First-principles data

Compound	Symmetry	System	Method	Remark	Result	lab value
AlCGaO	R3m, no. 160	at p = 10 GPa	PBEsol	-	atomic volume 11.1 Å^3/atom	-
Hf2S3Se3Zr	-	isolated sheet, uniaxially strained by +2% along a shortest lattice vector	HSE06@PBE	-	calculated E_g^dir 1.883 eV	-
InAuO	Cmme	-2% biaxial strain in the (100) plane	PET-MAD-S 1.6 (machine-learned potential)	-	atomic volume 19.9 Å^3/atom	-
ordered Ga0.4In0.6P0.6As0.4	Imm2, no. 44	-	PBE	doubtful: the gap is so narrow that the bands may be crossed or inverted	calculated E_g^dir 0.137 eV	-
rock-salt PbTe	Fm-3m, no. 225	-	PBE	-	lattice parameter a 6.554 Å; density 7.899 g/cm^3; ⟨d_NN⟩ 3.277 Å	a = 6.466 Å, density 8.25 g/cm³ (NaCl structure)
Ga2InO6Sc	R3, no. 146	-	PBE	doubtful: it includes the strain energy of another functional's geometry	formation energy per atom -2.13 eV atom⁻¹	-
C2N2Ta3W	Cm, no. 8	+1.2% biaxial strain parallel to (100)	PBE	-	lattice parameter a 12.59 Å; b lattice parameter 3.006 Å; lattice parameter c 5.210 Å; density 14.39 g/cm^3; ⟨d_NN⟩ 2.231 Å; shortest bond length from C to its first coordination sphere 2.211 Å	-
Pt7Si4	Imm2, no. 44	-	PET-OMat-S (machine-learned potential)	-	formation energy per atom -0.56 eV atom⁻¹	-
BNi4Y	P6/mmm, no. 191	under biaxial strain of +3.6% in the (10-10) plane, other dimensions fixed	PBEsol	-	density of states within about 0.4 eV of the Fermi energy 0.651 states/eV per atom; E_strain 36.10 meV per atom; average in-plane stress (tensile positive) 12.67 GPa	-
Co5Fe4Pt	Cmmm, no. 65	-	EAM (force field)	-	incompressibility 197 GPa	-
Hf3MoN2	Cc, no. 9	-	PET-OMat-S (machine-learned potential)	-	lowest zone-center optical phonon frequency (negative if imaginary) 97.09 1/cm	-
fluorite-type H2Ti	-	+2.4% strain along [111], no Poisson relaxation	PBEsol	without LO-TO splitting	highest Γ-point phonon frequency 1301 1/cm	-